Simulation summary

Formula & Symmetry & Theory & Remark & Highest phonon wavenumber at q = 0 (without LO–TO splitting) [cm^-1] & measured \\
\hline
Bi3In5S12 & C2/m & r2SCAN & without LO-TO splitting & 338 & - \\
Ca3BiTe & Cmce & r²SCAN+rVV10 & without LO-TO splitting & 230 & - \\
LaTeCl & P4/nmm & r²SCAN+rVV10 & without LO-TO splitting & 241 & - \\
monoclinic Ag2SO3 (silver sulfite) & P21/c & r2SCAN & without LO-TO splitting & 1007 & - \\
tetragonal AuAg5F8 & I-4 & r2SCAN & without LO-TO splitting & 529 & - \\
PdSe2 & Pa-3 & r2SCAN & without LO-TO splitting & 229 & PdSe2 (orthorhombic puckered pentagonal layered, Pbca): highest zone-centre phonon 271.5 cm⁻¹ (300 K, Raman) \\
InGaAl2O6 & C2/c & r2SCAN & without LO-TO splitting & 890 & - \\
monoclinic Cd2HgS3 & Cc & r²SCAN+rVV10 & without LO-TO splitting & 299 & - \\
tetragonal AgKO & I4/mmm & r2SCAN & without LO-TO splitting & 502 & - \\
tetragonal NiYB4 & I4/mmm & r2SCAN & without LO-TO splitting & 1135 & - \\
orthorhombic BiLa3O7 & Cmcm & r2SCAN & without LO-TO splitting & 649 & - \\
tetragonal InNi2Hf2Sb & I-42d & r2SCAN & without LO-TO splitting & 235 & - \\
tetragonal Cu2CaO2 & I41/amd & r2SCAN & without LO-TO splitting & 630 & - \\
tetragonal BeZn3S4 & I-42m & r2SCAN & without LO-TO splitting & 515 & - \\
monoclinic Ba2N2F & C2/c & r2SCAN & without LO-TO splitting & 1313 & - \\
Ba6Y2Fe4O15 & P2/c & r²SCAN+U & without LO-TO splitting & 778 & - \\
monoclinic CaSrBa2Se4 & P2/m & r²SCAN+rVV10 & without LO-TO splitting & 188 & - \\
monoclinic C8H8CoN4O2S2 & P21/c & r²SCAN+rVV10 & without LO-TO splitting & 3219 & - \\
ilmenite-type VCuO3 & R-3 & r2SCAN & without LO-TO splitting & 711 & - \\
triclinic C8H8N2Na2O14U & P-1 & r²SCAN+U & without LO-TO splitting & 3767 & - \\
PdRuF6 & R-3 & r2SCAN & without LO-TO splitting & 573 & - \\
tetragonal NiRh2O4 (nickel rhodite) & I41/amd & r²SCAN+U & has imaginary modes; without LO-TO splitting & 613 & - \\
rhombohedral Mg3CaBa2F12 & R-3m & r2SCAN & has imaginary modes; without LO-TO splitting & 589 & - \\
triclinic BaAsF5 & P-1 & r2SCAN & without LO-TO splitting & 606 & - \\